DFT results

| Compound | Space group | System | Theory | Remark | Result | observed |
|---|---|---|---|---|---|---|
| hexagonal MgCN2 | P6_3/mmc | -2.4% uniaxial deformation along [1-100] | DFT-LDA | - | computed min. direct gap 3.851 eV | - |
| tetragonal CsCuC2 | P4/mmm | - | QSGW | - | computed min. direct gap 4.668 eV | - |
| zinc-blende ZnS | F-43m | (110) biaxial strain, ε = +1.6% | r2SCAN meta-GGA | - | computed min. direct gap 2.504 eV | unstrained ZnS (sphalerite, F-43m): band gap = 3.7 eV (0 K) |
| hexagonal Hf5ZrO6 | P-6 | sheared by +1.5% between the [1-100] and [0001] axes | HISS | doubtful | computed min. direct gap 0.302 eV | - |
| rhombohedral BaTiO3 | - | (11-20) biaxial strain, ε = +0.8% | r2SCAN meta-GGA | - | computed min. direct gap 3.347 eV | unstrained BaTiO3 (P4mm): smallest direct gap = 3.05 eV (298 K, optical absorption) |
| orthorhombic BaO2 | Cmcm | uniaxially strained by -3.6% along [010], zero transverse strain | B3LYP | - | computed min. direct gap 4.757 eV | - |
| orthorhombic BN | Fmm2 | sheared by +6.75% between the [001] and [100] axes | GFN1-xTB (tight binding) | - | computed min. direct gap 3.859 eV | BN (hexagonal (layered), P63/mmc): smallest direct gap = 6.42 eV (film, 300 K, photocurrent excitation spectroscopy) |
| rhombohedral In4Ga3P3As4 | R3m | -1.5% uniaxial deformation along [0001] | HSE06 hybrid DFT | - | computed min. direct gap 0.761 eV; strain energy E_s 2.183 meV per atom; uniaxial stress (tension positive) -1.865 GPa | - |